Simulation summary

At the DFT-r2SCAN level, Be (P6_3/mmc, No. 194) (+1.8% shear deformation between [0001] and [11-20]) shows a calculated band gap of 0.00 eV. Experiment gives unstrained Be (P63/mmc) a band gap of 0 eV (a metal, no gap).
According to PET-OMAD-S+D3(BJ) (machine-learned potential), Mg2Al2Te4Se (P-3m1, No. 164) (+0.5% strain applied along the [1-100] axis) has a volume of 26.7 Å³ per atom.
At the DFT-PBEsol level, the La-Y-Bi compound LaYBi2 (R-3m, No. 166) (-0.5% (10-10) biaxial strain) shows a volume of 32.6 Å³ per atom.
At the HISS+SOC level, BaZnOTe (P3m1, No. 156) (remark: without LO-TO splitting) shows a highest zone-center phonon of 534 cm⁻¹.
At the r2SCAN+SOC level, the Ba-Sc-Zn compound BaSc2Zn2 (Cmmm, No. 65) shows a volume of 27.0 Å³ per atom.
According to DFT-PBEsol, TiNb3CN3 (Pm-3m) has a lowest optical phonon at the zone centre (negative if imaginary) of 158.0 cm⁻¹.
According to HSE06+D3, Al2Te2BrI (Cm, No. 8) has a calculated band gap of 2.69 eV.
At the DFT-PBEsol level, ZnCd3S4 (Pm-3m) shows a highest zone-centre vibration of the computed cell of 270.9 cm⁻¹.
At the DFT-PBEsol level, Na2ScSbS4 (P2/m) (remark: without LO-TO splitting) shows a highest zone-center phonon of 297 cm⁻¹.
According to PET-OMAD-S+D3(BJ) (machine-learned potential), LaSO (I4/mmm, No. 139) has a mean lattice thermal conductivity at 300 K of 3.913 W/(m K), a lattice thermal conductivity across the c axis at 300 K of 5.053 W/(m K), a lattice thermal conductivity along the c axis at 300 K of 1.633 W/(m K) and a mean lattice thermal conductivity at 300 K with a single isotope of each element of 3.928 W/(m K).
According to MACE-MPA-0 (machine-learned potential), hafnium nickel phosphide (HfNi2P2) (I4/mmm, No. 139) has a formation energy of -0.78 eV per atom.
According to DFT-r2SCAN, HfCuGe (P63/mmc) has a resistivity times mean free path, ρλ (along c) of 10.32 10⁻¹⁶ Ω m².
At the DFT-HSE06 level, Cd4SSe3 (Pm) shows a volume of 28.1 Å³ per atom.
At the CHGNet 0.3.0+D3(BJ) (machine-learned potential) level, GaSF (R3m, No. 160) shows a volume of 19.7 Å³ per atom.
According to PET-MAD-S 1.6 (machine-learned potential), CaZnPH (R-3m) has a shear modulus (Hill average) of 49.05 GPa, a Young's modulus (Hill average) of 115.8 GPa, an elastic constant C11 of 140.4 GPa, an elastic constant C12 of 29.73 GPa, an elastic constant C13 of 26.02 GPa and an elastic constant C33 of 104.8 GPa.
According to GFN1-xTB (tight binding), Pb4SnSe2Te3 (R3m, No. 160) (-1.5% (0001) biaxial strain) (remark: without LO-TO splitting) has a highest zone-center phonon of 205 cm⁻¹.
At the DFT-r2SCAN level, Sr2CdCu (R3m) shows a volume of 35.8 Å³ per atom.
At the DFT-r2SCAN level, the Ti-Ru-Ni-Al compound TiRuNiAl (F-43m, No. 216) (remark: without LO-TO splitting) shows a highest zone-center phonon of 328 cm⁻¹.
According to DFT-PBEsol, the Mg-Ti-Rh-In compound MgTiRhIn (F-43m, No. 216) has a volume of 16.3 Å³ per atom.
At the DFT-r2SCAN level, lanthanum yttrium oxide (La3YO6) (Cm, No. 8) shows a volume of 15.7 Å³ per atom.
According to vdW-DF2, HfIr2In (P4/mmm) has a formation energy of -0.51 eV per atom.
At the TM level, Mg2ZnTe3 (P-3m1) shows a formation energy of -0.59 eV per atom.
At the r2SCAN50 level, AlB2PAs2 (Imm2, No. 44) shows a calculated smallest direct gap of 4.367 eV.
At the HSE12s level, Ge3Se2Te (P2_1/m, No. 11) shows a calculated band gap of 0.62 eV.
According to rev-vdW-DF2, indium sulfide (InS) (R3m, No. 160) has a calculated band gap of 0.58 eV. Experiment gives InS (orthorhombic, Pnnm) a band gap of 2.11 eV (single crystal, 10 K, optical absorption).
According to DFT-r2SCAN, K2LiGaF6 (Fm-3m) has a static dielectric constant of 7.2.
At the DFT-r2SCAN level, In4S4TeSe (C2/m, No. 12) shows a calculated smallest direct gap of 0.396 eV.
According to DFT-r2SCAN, Zn2BiSbO6 (R-3, No. 148) (remark: without LO-TO splitting) has a highest zone-center phonon of 660 cm⁻¹.
At the DFT-r2SCAN level, calcium iron niobium oxide (Ca3FeNb2O9) (P-3m1, No. 164) shows a density of states within about 0.4 eV of the Fermi level of 0.148 states/eV per atom, a spin polarisation near the Fermi level of -92.43 % and a largest spin moment on one atom of 3.783 μB.
At the N12 level, cubic diamond (C) (+1.12% shear deformation between [001] and [110]) shows an energy relative to the unstrained cell of 1.203 meV/atom and a shear stress of 6.216 GPa.
According to LDA+SOC, the Ta-V compound TaV (P4/nmm, No. 129) ((4+4) SL) has a density of states within about 0.4 eV of the Fermi level of 1.423 states/eV per atom.
According to DFT-PBEsol, Al5AsSb4 (R3m) (+1% uniaxial strain along [1-100]) (remark: without LO-TO splitting) has a highest zone-center phonon of 352 cm⁻¹.